Simulation summary

## trigonal Ga3Al3P2As4 (P3m1), +3.38% shear strain between [1-100] and [0001]
HSE06@PBE results
calculated minimum direct band gap: 1.769 eV

## monoclinic Zr2TiPtSi4 (Pm), +2% biaxial strain in the (001) plane
r²SCAN results
mean atomic volume: 17.0 Å³ per atom

## trigonal Hf3W3Zr2C4 (P3m1), +1.2% biaxial strain in the (0001) plane
PET-MAD-S 1.6 (machine-learned potential) results
strain energy: 4.791 meV/atom
mean in-plane stress σ∥ (positive = tensile): 4.273 GPa

## cubic TiNb3Li4 (Im-3m), -2% biaxial strain in the (111) plane
GGA-PBEsol results
lowest zone-centre optic mode frequency (negative when imaginary): 52.70 cm^-1

## orthorhombic ordered Sn0.25Ge0.25Si0.5O2 (Imm2), +2.4% biaxial strain in the (100) plane
GGA-PBEsol results
mean atomic volume: 9.7 Å³ per atom

## tetragonal SrPbTi2O6 (P4mm)
r²SCAN results
E_form: -3.04 eV/atom

## orthorhombic Si3GeSn2 (Imm2)
SCAN results
calculated minimum direct band gap: 0.389 eV

## Hg2Zn2S3Se (P3m1)
PET-OMat-S (machine-learned potential) results
bulk modulus B: 53 GPa

## wurtzite AlAs (P63mc)
SevenNet-0 (machine-learned potential) results
remark: without LO-TO splitting
top zone-centre optical mode: 307 cm^-1
observed: AlAs (zinc blende, F-43m): highest zone-centre phonon 363 cm⁻¹ (Raman)

## rhombohedral WS2, -1.5% biaxial strain in the (0001) plane
PET-OMAD-S+D3(BJ) (machine-learned potential) results
strain energy: 7.955 meV/atom
mean in-plane stress σ∥ (positive = tensile): -5.319 GPa

## monoclinic InSbOF5 (C2/m), +4.5% shear strain between [001] and [010]
GGA-PBEsol results
strain energy: 1.125 meV/atom
τ_shear: 0.516 GPa

## tetragonal MgTiCo6C2 (P4/mmm), -2% uniaxial strain along [100]
GGA-PBEsol results
remark: doubtful: the average over energy may be far from the value at the Fermi level itself, and can even change the other way
DOS within ~0.2 eV of EF: 0.444 states/eV per atom

## Sb2S (P4/nmm)
PBE+D3(BJ) results
density ρ: 6.497 g cm⁻³
⟨dNN⟩: 2.885 Å
cell parameter a: 3.724 Å
lattice parameter c: 10.16 Å
⟨d⟩ from the S site to its 4 NNs: 2.783 Å

## Cu3Au-type Ni3Pt
GGA-PBE results
net magnetic moment μ: 0.61 μ_B/atom
observed: saturation moment per atom 0.415 μB (Cu3Au type, 0 K, ordered state)

## monoclinic Ta4NbW3C4 (Pm)
r²SCAN results
⟨d⟩ from the W site to its 3 NNs: 2.139 Å

## trigonal ordered Hg0.25Zn0.75S (P3m1)
GGA-PBEsol results
mean atomic volume: 20.6 Å³ per atom

## monoclinic Sn3PtSe8 (C2/m), -0.5% biaxial strain in the (001) plane
rev-vdW-DF2 results
calculated minimum direct band gap: 0.740 eV

## c-Si
GGA-PBE results
Poisson's ratio (Hill): 0.213
hardness (Vickers, empirical estimate): 9.463 GPa
aggregate compressional wave velocity VP: 8.681 km s⁻¹
speed of sound (shear waves, polycrystal): 5.241 km s⁻¹
elastic Debye temperature θD: 630.9 K
observed: Poisson's ratio 0.28 (298 K), microindentation hardness 1150 kgf/mm², longitudinal speed of sound 8.95 km/s (298 K, isotropic average from elastic moduli), transverse speed of sound 5.84 km/s (approximate), Debye temperature 625 K (diamond, mean value)

## trigonal Y2InN3 (P-3m1)
GGA-PBEsol results
mean high-frequency relative permittivity: 9.269
n∞ (orientational average): 3.045
optical anisotropy Δn (ne − no): -0.064

## CrB-type CaSi, at 6 GPa
PET-OMat-S (machine-learned potential) results
lowest zone-centre optic mode frequency (negative when imaginary): 169.8 cm^-1

## trigonal In3Al2BN6 (P3m1)
r²SCAN results
average electron effective mass: 0.16 m_e

## rhombohedral BiFeO3 (R3c), +1.5% biaxial strain in the (0001) plane
HSE results
calculated bandgap energy: 3.21 eV

## cubic TiO2 (Fd-3m)
HSE results
calculated minimum direct band gap: 3.221 eV
observed: TiO2 (anatase, I41/amd): smallest direct gap 3.5 eV

## orthorhombic Co4Pt2TiNiAl8 (Imm2)
GGA-PBEsol results
DOS within ~0.4 eV of EF: 0.545 states/eV per atom

## monoclinic Mo3CrN4 (C2/m), at 10 GPa
r²SCAN results
remark: doubtful
largest on-site spin moment: 2.044 Bohr magnetons

## PbMgSSe (P4/mmm)
GGA-PBEsol results
E_form: -0.82 eV/atom

## orthorhombic ordered SnW0.5Mo0.5S4 (Pmm2), -1.5% uniaxial strain along [100]
DFT-LDA results
DOS within ~0.4 eV of EF: 0.359 states/eV per atom

## GeSi3 (Pmc21), +4.5% shear strain between [001] and [100]
GGA-PBEsol results
lowest zone-centre optic mode frequency (negative when imaginary): 70.12 cm^-1

## monoclinic Sr3CoPtO6 (Cc)
PBE+U results
cell parameter a: 9.421 Å
length of lattice vector b: 9.695 Å
lattice parameter c: 6.744 Å
conventional unit cell angle β: 92.20 degrees

## zinc-blende GaSb (F-43m)
GGA-PBE results
remark: doubtful
Poisson's ratio (Hill): 0.240
observed: Poisson's ratio 0.3 (sphalerite)

## LiInPI (R3m)
PBE+D3(BJ) results
density ρ: 4.815 g cm⁻³
⟨dNN⟩: 2.692 Å
cell parameter a: 4.056 Å
lattice parameter c: 20.30 Å
⟨d⟩ from the I site to its 3 NNs: 2.846 Å

## orthorhombic ordered Hf0.25Zr0.75O2 (Amm2)
MACE-MPA-0+D3(BJ) (machine-learned potential) results
mean atomic volume: 11.4 Å³ per atom